{"compound": "Mg2ZnSe2Te", "space_group": "I-4m2", "method": "r2SCAN+SOC", "V/N [Å³ per atom]": 27}
{"compound": "In2GaAl2P5 (indium gallium aluminum phosphide)", "space_group": "I-4m2", "method": "BLYP", "V/N [Å³ per atom]": 24}
{"compound": "ScAlN2", "space_group": "P4/nmm", "method": "DFT (PBEsol)", "V/N [Å³ per atom]": 10}
{"compound": "CdHfZn4", "space_group": "P6/mmm", "method": "HSE06 hybrid DFT", "DOS near E_F (about ±0.2 eV) [states/eV per atom]": 0.251}
{"compound": "CaAgSn3", "space_group": "I4mm", "method": "AM05+U+SOC", "DOS near E_F (about ±0.2 eV) [states/eV per atom]": 0.362}
{"compound": "SnO2 (tin oxide)", "space_group": "Pnma", "system": "at the lattice parameters of TiO2", "method": "DFT (PBEsol)", "remark": "without LO-TO splitting", "highest Γ-point phonon frequency [1/cm]": 817, "experiment": "unstrained SnO2 (P42/mnm): highest zone-centre phonon = 781 cm⁻¹ (Raman)"}
{"compound": "Mo2B", "space_group": "P-31m", "method": "HSE06 hybrid DFT", "c33 [GPa]": 463.5, "c44 [GPa]": 175.7, "maximum phonon frequency at Γ (simulation cell) [1/cm]": 717.0, "polycrystalline Poisson's ratio ν (Hill average)": 0.276, "longitudinal acoustic velocity (polycrystalline average) [km s⁻¹]": 7.380, "polycrystalline shear wave velocity [km s⁻¹]": 4.104}
{"compound": "W3TiC4 (tungsten titanium carbide)", "space_group": "P-6m2", "method": "mBEEF", "magnetic moment [μ_B/atom]": 0.1}
{"compound": "La-Pt-Hg compound La2Pt2Hg", "space_group": "Immm", "system": "at the lattice parameters of La2Pt2Zn", "method": "r2SCAN meta-GGA", "remark": "without LO-TO splitting", "highest Γ-point phonon frequency [1/cm]": 163}
{"compound": "Mo-Rh-Co compound Mo2RhCo", "space_group": "Pmmm", "method": "HSE06 hybrid DFT", "remark": "without LO-TO splitting", "highest Γ-point phonon frequency [1/cm]": 255}
{"compound": "MgCdZn3Se5 (magnesium cadmium zinc selenide)", "space_group": "Imm2", "method": "r2SCAN meta-GGA", "ρ_calc [g/cm³]": 4.918, "average nearest-neighbour interatomic distance [Å]": 2.501, "a [Å]": 4.097, "unit-cell parameter b [Å]": 4.100, "c-axis lattice parameter [Å]": 29.26, "Se-site bond length averaged over the 4 nearest neighbours [Å]": 2.519}
{"compound": "NSe2O", "space_group": "P-1", "method": "rVV10", "formation energy [eV atom⁻¹]": 0.2}
{"compound": "Tl2GeS", "space_group": "I-42d", "method": "DFT-LDA", "remark": "doubtful: it includes the strain energy of another functional's geometry", "formation energy [eV atom⁻¹]": 0.0}
{"compound": "Ti3ZnN2 (titanium zinc nitride)", "space_group": "P6_3/mmc", "method": "DFT-LDA", "V/N [Å³ per atom]": 11}
{"compound": "Fr2Tl2IBr3", "space_group": "Pm", "method": "HSE06 hybrid DFT", "V/N [Å³ per atom]": 47}
{"compound": "ThCr2Si2-type SrRh2As2", "system": "+3.6% [001] uniaxial strain", "method": "HSE06 hybrid DFT", "remark": "without LO-TO splitting", "highest Γ-point phonon frequency [1/cm]": 262}
{"compound": "Cs2PtCl2Br2", "space_group": "Pmm2", "method": "vdW-DF3-opt2", "remark": "without LO-TO splitting", "highest Γ-point phonon frequency [1/cm]": 298}
{"compound": "ScSn2NbO6 (scandium tin niobium oxide)", "space_group": "Amm2", "method": "r2SCAN meta-GGA", "V/N [Å³ per atom]": 14}
{"compound": "2H-SiGe", "system": "(0001) plane strained biaxially by -2.4%", "method": "M08-HX", "calculated electronic band gap [eV]": 2.7, "experiment": "Si0.5Ge0.5 (alloy, amorphous): optical gap = 1.45 eV (film, hydrogenated a-Si,Ge:H, about 50 at.% Ge, glow discharge, Tauc plot)"}
{"compound": "Cd-Au-Ag compound Cd5AuAg2", "space_group": "Immm", "method": "DFT (PBEsol)", "polycrystalline shear wave velocity [km s⁻¹]": 1.526, "θ_D from the mean sound velocity [K]": 193.5}
{"compound": "InAu2AsSe4", "space_group": "P1", "method": "GW (G0W0 from PBE)", "calculated electronic band gap [eV]": 1.1}
{"compound": "Cr3PtN (chromium platinum nitride)", "space_group": "Pm-3m", "method": "rev-vdW-DF2", "calculated electronic band gap [eV]": 0.0}
{"compound": "InAl2N3 (indium aluminum nitride)", "space_group": "P3m1", "system": "pressurized to 1.5 GPa", "method": "r2SCAN meta-GGA", "remark": "without LO-TO splitting", "highest Γ-point phonon frequency [1/cm]": 812}
{"compound": "Cs2AlH5 (cesium aluminum hydride)", "space_group": "P4/mmm", "method": "DFT (PBEsol)", "formation energy [eV atom⁻¹]": -0.3}
{"compound": "MgZnO2 (magnesium zinc oxide)", "space_group": "P6_3mc", "method": "TPSSh", "calculated smallest direct gap [eV]": 2.672, "experiment": "MgZnO2 (alloy, P63mc): band gap = 4.5 eV (film)"}
{"compound": "3R-MoSe2", "system": "uniaxial strain ∥ [11-20]: -3%, transverse dimensions constant", "method": "GFN1-xTB (tight binding)", "remark": "doubtful: it relaxed to a cell whose proportions differ from the given one's by over 8%", "strain energy [meV per atom]": 7.705, "axial stress under uniaxial loading (tensile positive) [GPa]": -4.264}
{"compound": "Pb3CdS4", "space_group": "Pmmm", "method": "SevenNet-l3i5 (machine-learned potential)", "V/N [Å³ per atom]": 25}
{"compound": "Cu2HgPbS2Se2", "space_group": "Fmm2", "method": "PET-OMAD-S (machine-learned potential)", "formation energy [eV atom⁻¹]": -0.2}
{"compound": "Zn2InGa3O8", "space_group": "R-3m", "method": "evGW0@r2SCAN", "calculated smallest direct gap [eV]": 4.262}
{"compound": "BiAsTe3", "space_group": "Cm", "method": "r2SCAN+D3(BJ)", "remark": "without LO-TO splitting", "highest Γ-point phonon frequency [1/cm]": 197}
{"compound": "Sc2InAlN4 (scandium indium aluminum nitride)", "space_group": "R3m", "method": "r2SCAN meta-GGA", "remark": "doubtful", "κ_l,avg (300 K) [W/mK]": 7.501, "basal-plane (⊥ c) lattice thermal conductivity at T = 300 K [W/mK]": 8.751, "lattice thermal conductivity in the c direction at 300 K [W/mK]": 5.001, "mean κ_lat of the monoisotopic crystal at T = 300 K [W/mK]": 7.505}
{"compound": "InSiO3", "space_group": "P-31m", "method": "MACE-MPA-0 (machine-learned potential)", "B_0 [GPa]": 101}